According to DFT-r2SCAN, rhombohedral Sc₂FeZn₃ (#166) has a volume of 16.2 A^3/atom.
At the DFT-r2SCAN level, orthorhombic Ti₄V₃Ni₅ (#38) shows a volume of 13.2 A^3/atom.
According to DFT-r2SCAN, TiTaWIr (F-43m) has a volume of 15.8 A^3/atom.
At the DFT-r2SCAN level, BaSn2 (P63/mmc) shows a volume of 36.1 A^3/atom. Experiment gives BaSn2 (P-3m1) a volume of 34.65 Å³/atom (293 K, diffraction).